Calculated properties

With PET-OMat-S (machine-learned potential), we obtain for rhombohedral rubidium lithium bismuth chloride RbLi₂BiCl₆ [#148] an average volume per atom of 31.0 Å^3/atom. Calculations on orthorhombic potassium rubidium oxide KRbO₂ [#44] with DFT-HSE06 yield an average volume per atom of 21.1 Å^3/atom. Calculations on Zr6AlGa2C3 [C2/m] with PET-OMAD-S (machine-learned potential) yield an average volume per atom of 16.6 Å^3/atom. With DFT-r2SCAN, we obtain for cubic Nb₃Co intermetallic [#223] an average volume per atom of 16.2 Å^3/atom. Calculations on monoclinic Sb₂Sc₂SeS₃Te₂ [#8] with rVV10 yield an average volume per atom of 27.1 Å^3/atom. Calculations on cubic LiScPtSn intermetallic [#216] (+3% biaxial strain in the (001) plane) with DFT-r2SCAN yield an average volume per atom of 17.6 Å^3/atom. Calculations on Rh3Pt3Au2Zn4 [I4/mmm] with DFT-r2SCAN yield an average volume per atom of 14.5 Å^3/atom. Calculations on orthorhombic SiGe [#44] with Tersoff (force field) yield an average volume per atom of 22.7 Å^3/atom. Calculations on Li4CaN2 [R-3m] with MS1 yield an average volume per atom of 12.1 Å^3/atom. Calculations on tetragonal copper silver chloride Cu₃AgCl₄ [#121] (-0.8% biaxial strain in the (001) plane) with HSEsol yield an average volume per atom of 20.5 Å^3/atom. In experiments on AgBaAs (P63/mmc), the volume is 27.32 Å³/atom (diffraction). Calculations on hexagonal silver barium arsenide AgBaAs [#187] with DFT-PBEsol yield an average volume per atom of 26.8 Å^3/atom. Calculations on tetragonal lanthanum iron silicide LaFe₂Si₂ [#139] with HISS yield an average volume per atom of 16.0 Å^3/atom.